1. La4Ge3 (I-43d): DFT-r2SCAN atomic volume 30 Å³ per atom
2. L12 Ag3Au: r²SCAN+rVV10 atomic volume 17 Å³ per atom
3. Ba2Bi (I4/mmm): DFT-r2SCAN atomic volume 45 Å³ per atom
4. LaV3O9 (P21/m): DFT-r2SCAN atomic volume 13 Å³ per atom
5. Li3UO4 (I4/mmm): DFT-r2SCAN atomic volume 10 Å³ per atom
6. Pr2AsSe (R-3m), ISPIN = 1: DFT-r2SCAN atomic volume 28 Å³ per atom
7. Ba11Sr4LaO16 (I4/mmm): r²SCAN0 atomic volume 20 Å³ per atom
8. Ta4Mo3Ir (Im-3m): DFT-PBEsol atomic volume 16 Å³ per atom
9. GaGeO3 (R-3): DFT-r2SCAN atomic volume 10 Å³ per atom
10. Eu4Sb2O (I4/mmm): DFT-r2SCAN atomic volume 29 Å³ per atom
11. RbC8 (Fddd): DFT-r2SCAN atomic volume 13 Å³ per atom
12. Ni2Sn (P63/mmc): BEEF-vdW atomic volume 14 Å³ per atom
13. Sr2Ag3Sn (Pmc21): DFT-r2SCAN atomic volume 27 Å³ per atom
14. In7Ga24ZrN32 (P-43m): r²SCANh atomic volume 12 Å³ per atom
15. 3R-AgNiO2 (R-3m): DFT-r2SCAN atomic volume 11 Å³ per atom [experiment: volume 11.45 Å³/atom (diffraction)]
16. monoclinic perovskite bismuth manganite (C2/c): r²SCAN+rVV10 atomic volume 12 Å³ per atom
17. magnesium chromate (Cmcm): DFT-r2SCAN atomic volume 12 Å³ per atom [experiment: volume 11.78 Å³/atom (diffraction)]
18. LuRh3C (Pm-3m): r²SCAN+rVV10 atomic volume 14 Å³ per atom
19. InAl8 (I4/mmm): DFT-r2SCAN atomic volume 17 Å³ per atom
20. BiTiO3Cl (Pnma): DFT-HSE06 atomic volume 18 Å³ per atom
21. Hf3Si2 (P4/mbm): DFT-r2SCAN atomic volume 18 Å³ per atom
22. SrPdF5 (C2/c): r²SCAN+rVV10 atomic volume 13 Å³ per atom
23. zirconium trisulfide (P21/m): r²SCAN+rVV10 atomic volume 21 Å³ per atom
24. Lu3PtAl3Ge2 (P-62m): DFT-r2SCAN atomic volume 19 Å³ per atom